DFT results

Fe6CuSn4 [R-3m] | PET-OMat-S (machine-learned potential) | mean atomic volume: 15.8 Å3/atom
cesium hexachlorogermanate (Cs2GeCl6) [Fm-3m] | DFT-PBE | mean atomic volume: 32.9 Å3/atom [expt.: volume = 29.56 Å³/atom (diffraction)]
HfGeSi2O8 [C2] | MACE-MPA-0+D3(BJ) (machine-learned potential) | mean atomic volume: 16.0 Å3/atom
PZT 50/50 (Pb2ZrTiO6) [P4/mmm], started as P4/mmm | MACE-MPA-0 (machine-learned potential) | mean atomic volume: 13.7 Å3/atom
Zn2SnGeO6 [C2/m] | DFT-PBEsol | mean atomic volume: 11.5 Å3/atom
YPt2Si2 [I4/mmm] | DFT-PBEsol | mean atomic volume: 16.8 Å3/atom
Sr2MnS4 [I4/mmm], +2.4% biaxial strain in the (001) plane | PET-OMat-S (machine-learned potential) | mean atomic volume: 23.6 Å3/atom
Li4TiCO6 [C2], -2% biaxial strain in the (001) plane | DFT-r2SCAN | mean atomic volume: 9.8 Å3/atom
HfZr3CN3 [Amm2], -1.2% uniaxial strain along [001] | DFT-r2SCAN | mean atomic volume: 12.1 Å3/atom
Mn3PdN antiperovskite, spins ferromagnetic | DFT-PBEsol | mean atomic volume: 11.5 Å3/atom [expt.: Mn3PdN (Pm-3m): volume = 12.60 Å³/atom (diffraction)]
Sn5Ge3Pb2 [Cm] | PET-MAD-S 1.6 (machine-learned potential) | mean atomic volume: 32.8 Å3/atom
PdNiSi [F-43m] | DFT-PBEsol | mean atomic volume: 14.1 Å3/atom
PbSn3O8 [Cmmm] | DFT-PBE | mean atomic volume: 13.1 Å3/atom
RuCo2Si6 [P-3m1] | DFT-PBEsol | mean atomic volume: 13.2 Å3/atom
zirconium germanate (ZrGeO4) [I-4m2], -1.5% biaxial strain in the (110) plane | DFT-PBEsol | mean atomic volume: 12.3 Å3/atom [expt.: unstrained ZrGeO4 (I41/a): volume = 10.41 Å³/atom (diffraction)]
SnSiGe2 [Pm] | DFT-r2SCAN | mean atomic volume: 24.8 Å3/atom
WC-type niobium nitride, +2% biaxial strain in the (0001) plane | PET-MAD-S 1.6 (machine-learned potential) | mean atomic volume: 11.3 Å3/atom [expt.: unstrained NbN (P-6m2): volume = 10.44 Å³/atom (diffraction)]
ZrW2VSi4 [Pm] | AM05 | mean atomic volume: 14.5 Å3/atom
Ni4AuCuSn2 [R-3m] | DFT-PBE | mean atomic volume: 14.2 Å3/atom
Ga2Al2AsP3 [Fmm2], +1% uniaxial strain along [010] | GFN1-xTB (tight binding) | mean atomic volume: 22.1 Å3/atom
Zr3Te2S [R32], +0.8% biaxial strain in the (0001) plane | DFT-PBE | mean atomic volume: 22.3 Å3/atom
TaNbO5 [Pmn2_1] | MACE-MPA-0 (machine-learned potential) | mean atomic volume: 14.4 Å3/atom
InGa4P3As2 [R3m], -2% biaxial strain in the (10-10) plane | GFN1-xTB (tight binding) | mean atomic volume: 22.8 Å3/atom
Pb2FeNbO6 [P4/mmm] | DFT-PBE (remark: not the ground state) | mean atomic volume: 13.0 Å3/atom
SiGe7 [P3m1], -1.5% uniaxial strain along [0001] | Tersoff (force field) | mean atomic volume: 22.1 Å3/atom
Li6NBr3 [I4/m] | DFT-PBE | mean atomic volume: 18.0 Å3/atom [expt.: Li6NBr3 (Fm-3m): volume = 17.59 Å³/atom (diffraction)]
AuCuO [Cmme] | MACE-MPA-0 (machine-learned potential) (remark: doubtful: it relaxed to a cell whose proportions differ from the given one's by over 8%) | mean atomic volume: 15.4 Å3/atom
BeAl [P-6m2], at 12 GPa | DFT (LDA) | mean atomic volume: 11.1 Å3/atom
InAgO [Cmme] | DFT-PBEsol | mean atomic volume: 17.9 Å3/atom
SrZnO2 [Pnma] | rigid-ion Morse (force field) | mean atomic volume: 13.9 Å3/atom [expt.: volume = 13.90 Å³/atom (diffraction)]
Sn2TiTaO6 [Pmm2], -1% biaxial strain in the (001) plane | SevenNet-l3i5 (machine-learned potential) | mean atomic volume: 13.2 Å3/atom
B2 PdAl [Pm-3m] | DFT-PBEsol | mean atomic volume: 14.1 Å3/atom